A (001) slab of Ag2Al2Cu (film thickness ca. 9 Å, Miller indices {110} in the underlying tetragonal lattice, Au substitution at the outermost Ag positions) was studied in r2SCAN, where its vacuum work function equals 4.54 eV.
a (11-20)-oriented PtRh surface [R-3m, rhombohedral] (film thickness 8.2 Å) was studied in PBEsol, where its vacuum work function equals 5.18 eV.
Within revPBE, a (11-20)-oriented HfMoN2 surface [P-6m2, hexagonal] (film thickness 5.9 Å) is found to have a vacuum work function of 3.45 eV.
Within LDA, a free-standing 2D crystal of Ge4H (Br-terminated in place of the outermost H) (remark: doubtful) is found to have a vacuum work function of 5.27 eV.
a (0 1 0)-oriented C3Ge2Si6Sn surface [Cm, monoclinic] (film thickness 10.8 Å) was studied in r2SCAN+SOC, where its vacuum work function equals 4.89 eV.
In the lab, PtTe2 (1T, P-3m1) shows a work function of 4.65 eV (single crystal, (001) face, ultraviolet photoelectron spectroscopy). Within PBEsol, a (11-20)-oriented PtTe2 surface [P-3m1, trigonal] (film thickness 10.1 Å) is found to have a vacuum work function of 4.76 eV.
Within PBEsol, a (1 0 0)-oriented Ni2Sc2Sn surface [P4/mbm, tetragonal] (film thickness 3.5 Å) is found to have a vacuum work function of 3.29 eV.
a (0 0 1)-oriented Ruddlesden-Popper Ba2O4Ru surface (film thickness 13.3 Å) was studied in PBE, where its vacuum work function equals 1.85 eV.
The (010) surface of PdAuSn8 [C222] (11.6 Å film) was studied in PBEsol, where its vacuum work function equals 4.09 eV.
Within PBEsol, a (1 0 0)-oriented FeGa3 surface [P42/mnm, tetragonal] (film thickness 15.4 Å) (remark: doubtful) is found to have a vacuum work function of 4.26 eV.
Within rVV10, a (1 0 1)-oriented Fe2LaSi2 surface [I4/mmm, tetragonal] (film thickness 15.0 Å) (remark: doubtful) is found to have a vacuum work function of 4.60 eV.
Experiment gives VO2 (P21/c) a work function of 4.81 eV. Within PBEsol, the (100) surface of rutile VO2 [P42/mnm] (4.5 Å film) is found to have a vacuum work function of 5.41 eV.
Experimentally, Al (fcc, Fm-3m) has a work function of 4.08 eV. a (0001)-oriented dhcp Al surface (film thickness 11.6 Å) was studied in r2SCAN, where its vacuum work function equals 4.16 eV.
In experiments on S2Ta (P63/mmc), the work function is 5.6 eV. A free-standing 2D crystal of 2H-S2Ta (4-layer stack) was studied in r2SCAN, where its vacuum work function equals 6.06 eV.
Within PBEsol, a (11-20)-oriented HfN2V surface [P-6m2, hexagonal] (film thickness 4.5 Å) is found to have a vacuum work function of 3.59 eV.
A (111) film of TiPt3 (about 9 Å thick, with Pd for the outermost Pt) was studied in rVV10, where its vacuum work function equals 5.26 eV.
Measurements on the (100) surface of Sn (I41/amd) find a work function of 4.4 eV ((100) face). Within PBE, the (1 0 0) surface of white tin (Sn) (film thickness 8.9 Å) is found to have a vacuum work function of 4.12 eV.
Within LDA, a (0001)-oriented Pd2Rh surface [P-3m1, trigonal] (film thickness 20.2 Å) is found to have a vacuum work function of 5.45 eV.
Within PBE, a (1 1 0)-oriented ordered Hf0.5Ti0.5Si2 surface [F222, orthorhombic] (film thickness 8.5 Å) is found to have a vacuum work function of 3.79 eV.
Within LDA, the (001) surface of Ni3Ga2Sn2 [C2/m] (14.7 Å film) is found to have a vacuum work function of 4.48 eV.
a (0 1 0)-oriented Ge2NiPt surface [P21/c, monoclinic] (film thickness 8.9 Å) was studied in r2SCAN, where its vacuum work function equals 4.83 eV.
a (0 1 0)-oriented ordered Sc0.5In0.5N surface [C2/m, monoclinic] (film thickness 8.2 Å) was studied in PBE, where its vacuum work function equals 4.21 eV.
Within LDA, a (1 0 0)-oriented MgPb surface [C2/m, monoclinic] (film thickness 16.4 Å) is found to have a vacuum work function of 3.91 eV.
The (001) surface of W2MoSi6 [C222] (13.2 Å film) was studied in LDA, where its vacuum work function equals 4.53 eV.